Computed values

When Ga5Al2As4Sb3 in R3m (-1% biaxial strain in the (10-10) plane) is calculated with HISS, the calculated minimum direct band gap is 0.613 eV, the E_strained − E_unstrained is 2.413 meV/atom and the average in-plane normal stress (+ tensile, − compressive) is -1.562 GPa.
When Sn2Si3Ge3 in Pm (+1% uniaxial strain along [001]) is calculated with SevenNet-0 (machine-learned potential), the V/N is 25 Å^3/atom.
When ordered TaGe0.5Si1.5 in P4mm is calculated with PBEsol, the V/N is 15 Å^3/atom.
When CdZrZnSn in Pmmm is calculated with PBEsol, the electrical resistivity at 300 K is 11 uOhm cm.
We ran PBEsol on ordered Mo0.75W0.25Se3 in R-3 and found that its compression modulus is 94 GPa.
When Mg4Zn2S4TeSe in Cm is calculated with HSE12, the V/N is 24 Å^3/atom.
When Sc3AgZn3Si2 in P-62m is calculated with r²SCAN, the formation energy is -0.6 eV/atom.
When WMoGeSi3 in Amm2 is calculated with PET-MAD-S 1.6 (machine-learned potential), the V/N is 14 Å^3/atom.
We ran HSE06 on Mg4HfAg in P4/mmm and found that its near-Fermi-level density of states (DOS, window half-width ≈ 0.2 eV) is 0.485 states/eV per atom.
When Ti2PtAl3 in P3m1 is calculated with r²SCAN (remark: without LO-TO splitting), the highest Γ-point phonon frequency is 363 1/cm.
When Ca2PtAuP2 in P-6m2 ((001) biaxial strain, ε = +4.5%) is calculated with HSE06, the near-Fermi-level density of states (DOS, window half-width ≈ 0.2 eV) is 0.152 states/eV per atom, the E_strained − E_unstrained is 33.92 meV/atom and the average in-plane normal stress (+ tensile, − compressive) is 5.800 GPa.
When Fr2KIBr2 in C2/m is calculated with mBEEF (remark: doubtful: it includes the strain energy of another functional's geometry), the formation energy is -1.9 eV/atom.
When RhZn2Al in I-4m2 is calculated with HSE06, the compression modulus is 144 GPa.
We ran r2SCAN+rVV10 on Cs2AuCl in Cmcm and found that its formation energy is -1.3 eV/atom.
We ran PET-OMat-S (machine-learned potential) on Mo3B4 in Immm (on the lattice of Ta3B4) and found that its lowest ω_opt(Γ) (< 0 if imaginary) is 73.83 1/cm.
We ran HSE06 on Be2PN3 in Cmc21 (+1.5% uniaxial strain along [001]) and found that its calculated minimum direct band gap is 6.482 eV.
When LiBiH6 in P312 is calculated with HSE06 (remark: doubtful), the calculated minimum direct band gap is 0.532 eV.
We ran r²SCAN on CsVSe2 in C2/c and found that its V/N is 35 Å^3/atom.
When BeZnSn2Sb3P in P1 is calculated with HSE06, the calculated minimum direct band gap is 0.826 eV and the hole conductivity effective mass (directional harmonic mean) is 0.124 m₀.
We ran PET-OMAD-S+D3(BJ) (machine-learned potential) on ZrS2 in R-3m (+1% biaxial (0001) strain at constant perpendicular cell length) and found that its lowest ω_opt(Γ) (< 0 if imaginary) is 26.37 1/cm.
We ran LDA on MgY2Ag in Fm-3m (remark: without LO-TO splitting) and found that its highest Γ-point phonon frequency is 237 1/cm.
When Ni2In3 in P-3m1 (uniaxially strained by +1.6% along [11-20]) is calculated with LDA (VWN), the near-Fermi-level density of states (DOS, window half-width ≈ 0.2 eV) is 0.344 states/eV per atom.
In the lab, unstrained Si (Fd-3m) shows a volume of 20.02 Å³/atom (diffraction). We ran EDIP (force field) on open-framework Si (Si24) ((010) biaxial strain, ε = -1%) and found that its V/N is 22 Å^3/atom.
When Mo3PdSe8 in R-3 is calculated with PBEsol+SOC, the net magnetization is 0.3 μB per atom.
When ordered AlP0.5Sb0.5 in Pmc2_1 is calculated with TASK, the calculated bandgap energy is 1.8 eV.
When Mg4SeTe3 in I-42m (-1.6% biaxial strain in the (001) plane) is calculated with PET-OMat-S+D3(BJ) (machine-learned potential), the E_strained − E_unstrained is 1.769 meV/atom and the average in-plane normal stress (+ tensile, − compressive) is -0.605 GPa.
We ran PBEsol on LaGaSiN in P4/nmm and found that its near-Fermi-level density of states (DOS, window half-width ≈ 0.2 eV) is 0.428 states/eV per atom.
We ran HISS on V2In in I4/mmm and found that its calculated bandgap energy is 0.0 eV.
We ran r²SCAN on MgZrPdCu in F-43m and found that its V/N is 17 Å^3/atom.
We ran OFR2 on MoVCu2Ge4 in P4mm and found that its near-Fermi-level density of states (DOS, window half-width ≈ 0.2 eV) is 0.419 states/eV per atom.
We ran PBEsol on K3O4F in I4/mmm and found that its compression modulus is 27 GPa.
When K2AgIrCl6 in P-3m1 (uniaxially strained by +1% along [1-100]) is calculated with r²SCAN, the E_strained − E_unstrained is 0.203 meV/atom and the uniaxial stress (tension positive) is 0.231 GPa.